Crystal, Symmetry, Case, Functional, Remark, Result, lab value
(100)-oriented In2GaSb3 surface, "I-4m2, #119", 4.5 Å thin film, LDA, doubtful: it includes the strain energy of another functional's geometry, surface formation energy 0.51 J/m2, -
anhydrous lithium hydroxide, "P4/nmm, #129", "nanosheet, 1 monolayer", PBE+D3(BJ), -, ionization energy 5.11 eV, -
TaWMo2Se8, "Pmm2, #25", -, optB88-vdW, doubtful, density of electronic states g(E) within roughly 0.4 eV on either side of the Fermi level 0.272 states/eV per atom, -
ordered Sb2Se1.5Te1.5, "Pm, #6", "nanosheet, 2 monolayers", PBE+D3(BJ), -, cleavage energy 0.55 J/m2, -
monoclinic indium(II) selenide, -, "nanosheet, 1 monolayer", PBE+D3(BJ), -, average nearest-neighbour interatomic distance 2.672 Å; out-of-plane distance between the outermost atoms 3.425 Å; cell parameter a 4.049 Å; length of lattice vector b 11.13 Å, -
GeSi3O8, Cmmm, "Ag substituting for Si (site 2 of 2), 1 in 6", PBE, doubtful, net spin magnetisation per cell 0.499 μB; maximum spin magnetic moment on a single atom 0.175 μB, -
ordered Ge0.5Si0.5O2, "P21/c, #14", -, PBEsol, -, average volume per atom 8.6 A^3/atom, -
K2LiAgS2, "P-4m2, #115", "barium-for-potassium substitution, 1/8 substitution", PBE, -, cell parameter a 4.397 Å; unit-cell parameter c 7.525 Å; mean dopant–neighbour distance over the 9 closest atoms 3.311 Å; volume change per atom 3.892 %, -
titanium monosilicide, "Cmmm, #65", -, PBE, doubtful: it includes the strain energy of another functional's geometry, E_f -0.50 eV atom⁻¹, TiSi (Pnma): formation enthalpy = -143 kJ/mol (mass spectrometry)
(0001)-oriented hexagonal lanthanum(III) chloride surface, "P63/m, #176", 6.6 Å thin film, PET-OMat-S+D3(BJ) (machine-learned potential), -, surface formation energy 0.52 J/m2, -
CaMgNi4O8, "I-4, #82", -, PBE, -, computed band gap 0.24 eV, -
Ta5As4, I4/m, "(110) surface, 20.8 Å film", PBEsol, -, density of electronic states g(E) within roughly 0.2 eV on either side of the Fermi level 0.405 states/eV per atom, -